Crystal & Space group & System & Functional & Remark & Result & lab value \\
\hline
O5 Y2 Zr1 & C2/c & neutral Zr vacancy, 32-atom cell & PBEsol & doubtful: the cell, or its vacuum, may be too small for this result & calculated widest gap in the density of states around E$_{F}$ 3.459 eV; calculated occupied-unoccupied gap 0.000 eV & - \\
H1 O2 Rb1 S1 & C2/m & neutral Rb vacancy (5-fold site), 40-atom cell & DD-RSH-CAM & doubtful: a hybrid seldom loses a moment, so this one has probably kept a false state from its start & calculated widest gap in the density of states around E$_{F}$ 4.810 eV; calculated occupied-unoccupied gap 0.000 eV; cell spin magnetic moment 0.000 Bohr magnetons; maximum spin magnetic moment on a single atom 0.137 Bohr magnetons & - \\
montroydite (HgO) & - & substitutional Sn on the Hg site, 1 in 16 & HSE06 & - & calculated widest gap in the density of states around E$_{F}$ 1.512 eV; calculated occupied-unoccupied gap 1.512 eV & undoped HgO (Pnma): band gap 2.2 eV \\
Be2 Cd5 Ga1 Se8 & I222 & far pair & BEEF-vdW & - & calculated widest gap in the density of states around E$_{F}$ 0.742 eV; calculated occupied-unoccupied gap 0.247 eV & - \\
wolframite InNbO$_{4}$ & - & substitutional Ge on the Nb site, 1 in 4 & HSE06 & - & calculated widest gap in the density of states around E$_{F}$ 3.541 eV; calculated occupied-unoccupied gap 0.622 eV; cell spin magnetic moment 1 Bohr magnetons; maximum spin magnetic moment on a single atom 0.369 Bohr magnetons & - \\
Al5 Ga3 P8 & R3m & - & r2SCAN & - & calculated widest gap in the density of states around E$_{F}$ 1.845 eV; calculated occupied-unoccupied gap 1.845 eV & - \\
In1 N7 Sc5 Y1 & Cm & - & LDA & - & calculated widest gap in the density of states around E$_{F}$ 0.481 eV; calculated occupied-unoccupied gap 0.481 eV & - \\
Ba3 O5 Si1 & I4/mcm & substitutional Ir on the Si site, 1 in 4 & HSE06 & - & calculated widest gap in the density of states around E$_{F}$ 1.829 eV; calculated occupied-unoccupied gap 1.829 eV; cell spin magnetic moment 1 Bohr magnetons; maximum spin magnetic moment on a single atom 0.426 Bohr magnetons & - \\
TiRuO3 & P21/m & - & HSE12 & - & calculated widest gap in the density of states around E$_{F}$ 2.429 eV; calculated occupied-unoccupied gap 2.429 eV & - \\
Ir1 Ni1 O6 Ra2 & Fm-3m & - & HSE06 & doubtful & calculated widest gap in the density of states around E$_{F}$ 1.216 eV; calculated occupied-unoccupied gap 1.216 eV; maximum spin magnetic moment on a single atom 1.771 Bohr magnetons & - \\
Gd2CuS2Te2O14 & P-1 & neutral O vacancy (site 1 of 7), 42-atom cell & r2SCAN & - & calculated widest gap in the density of states around E$_{F}$ 1.747 eV; calculated occupied-unoccupied gap 1.469 eV & - \\
Al4 As1 Ga1 Sb4 & R3m & substitutional Te on the Sb site (site 3 of 4), 1 in 28 & HSE06 & - & calculated widest gap in the density of states around E$_{F}$ 0.487 eV; calculated occupied-unoccupied gap 0.000 eV & - \\
H2 I1 La1 & P-3m1 & - & DD-r2SCANH & - & calculated widest gap in the density of states around E$_{F}$ 3.662 eV; calculated occupied-unoccupied gap 3.662 eV & - \\
Al1 Bi1 Mg2 O6 & R3 & neutral Bi vacancy, 40-atom cell & HISS & - & calculated widest gap in the density of states around E$_{F}$ 2.149 eV; calculated occupied-unoccupied gap 0.345 eV; cell spin magnetic moment 5 Bohr magnetons; maximum spin magnetic moment on a single atom 0.773 Bohr magnetons & - \\
delafossite LaCuO$_{2}$ & - & - & HSE06 & - & calculated widest gap in the density of states around E$_{F}$ 3.874 eV; calculated occupied-unoccupied gap 3.874 eV & - \\
Hg1 S2 Zr1 & R-3m & neutral antisite Hg on the Zr sublattice, 28-atom cell & HSE06 & - & calculated widest gap in the density of states around E$_{F}$ 0.738 eV; calculated occupied-unoccupied gap 0.738 eV & - \\
Be1 Cd1 Se2 & P-4m2 & - & HSE06 & - & calculated widest gap in the density of states around E$_{F}$ 2.503 eV; calculated occupied-unoccupied gap 2.503 eV & - \\
Ba6Ni5O15 & R32 & Ga substituting for Ni (site 2 of 3), 1 in 5 & r2SCAN+rVV10 & - & calculated widest gap in the density of states around E$_{F}$ 1.312 eV; calculated occupied-unoccupied gap 0.000 eV & - \\
Al1 Ga1 N1 P1 & Cm & neutral N vacancy (site 1 of 3), 36-atom cell & r2SCAN & - & calculated widest gap in the density of states around E$_{F}$ 0.375 eV; calculated occupied-unoccupied gap 0.000 eV & - \\
Cs1 Fe1 O8 S2 & P-3 & neutral O vacancy (2-fold site), 36-atom cell & r2SCAN & not the ground state & calculated widest gap in the density of states around E$_{F}$ 1.316 eV; calculated occupied-unoccupied gap 1.316 eV & - \\
Pb3 S4 Se2 Sn3 & P3m1 & neutral Pb vacancy (site 1 of 3), 36-atom cell & B1WC & doubtful: the cells may differ in a second way, such as a distortion that only some of them made, so their differences needn't come from the stated change & calculated widest gap in the density of states around E$_{F}$ 0.368 eV & - \\
Cu6 S8 Se4 Sn3 Zn3 & Cm & substitutional P on the Se site (site 4 of 4), 12.5% P & HSE06 & - & calculated widest gap in the density of states around E$_{F}$ 0.800 eV; calculated occupied-unoccupied gap 0.000 eV & - \\
Cd1 Cu2 S4 Si1 & Pmn2$_{1}$ & - & DD-r2SCANH & - & calculated widest gap in the density of states around E$_{F}$ 2.526 eV; calculated occupied-unoccupied gap 2.526 eV & optical gap 2.52 eV (at an unstated temperature, by diffuse reflectance spectroscopy) \\
Cs3Bi2Br9 & P-3m1 & Te substituting for Br (next to 2 Bi), 1 in 18 & B3PW91 & - & calculated widest gap in the density of states around E$_{F}$ 1.700 eV; calculated occupied-unoccupied gap 0.000 eV; cell spin magnetic moment 1 Bohr magnetons; maximum spin magnetic moment on a single atom 0.595 Bohr magnetons & Cs3Bi2Br9 (P-3m1): band gap 2.59 eV (undoped) \\
wurtz-stannite Ag$_{2}$CdGeS$_{4}$ & - & substitutional Fe on the Ag site, 1 in 8 & DD-r2SCANH & doubtful: the moment doesn't fit the electron count, so bands are partly filled on this k-mesh & calculated widest gap in the density of states around E$_{F}$ 0.638 eV; calculated occupied-unoccupied gap 0.000 eV; cell spin magnetic moment 3.25 Bohr magnetons; maximum spin magnetic moment on a single atom 3.027 Bohr magnetons & undoped Ag2CdGeS4 (Pna21): band gap 2.32 eV (UV/vis/NIR diffuse reflectance) \\
Al4 B7 Ga1 P12 & Cm & close pair & WC & - & calculated widest gap in the density of states around E$_{F}$ 0.309 eV; calculated occupied-unoccupied gap 0.309 eV & - \\
2H-SnS2 & P-3m1 & Ge substituting for Sn, 1 in 9 & HSE06+D3(BJ) & - & calculated widest gap in the density of states around E$_{F}$ 2.248 eV; calculated occupied-unoccupied gap 2.248 eV & SnS2 (P-3m1): band gap 2.22 eV (single crystal, n-type, grown by chlorine vapor transport) \\
Cd6 S1 Se7 Zn2 & P3m1 & - & HLE16 & - & calculated widest gap in the density of states around E$_{F}$ 1.930 eV; calculated occupied-unoccupied gap 1.930 eV & - \\
C1 Si7 & I-42m & - & PBEsol & - & calculated widest gap in the density of states around E$_{F}$ 0.247 eV; calculated occupied-unoccupied gap 0.247 eV & - \\
NaAgV2O4F4 & P2/c & neutral Cu interstitial, 48-atom cell & N12 & - & calculated widest gap in the density of states around E$_{F}$ 1.001 eV; calculated occupied-unoccupied gap 0.055 eV & - \\
Ga5Al3As6Sb2 & Pm & - & sX-LDA & - & calculated widest gap in the density of states around E$_{F}$ 0.927 eV; calculated occupied-unoccupied gap 0.927 eV & - \\
LiYS2 & I41/amd & neutral O interstitial, 32-atom cell & evGW0@r2SCAN & - & calculated widest gap in the density of states around E$_{F}$ 3.415 eV; calculated occupied-unoccupied gap 3.415 eV & - \\